Simulation summary

| compound | symmetry | case | theory | result | observed |
|---|---|---|---|---|---|
| cristobalite-type BPO4 | I-4 | at 3 GPa | PET-OMat-S (machine-learned potential) | volume 10 Å^3/atom | BPO4 (I-4) at ambient pressure: volume = 10.38 Å³/atom (diffraction) |
| AlB2-type ScB2 | - | at 10 GPa | PBEsol | bulk modulus B 238 GPa | ScB2 (P6/mmm): bulk modulus = 196 GPa (powder, high-pressure X-ray diffraction) |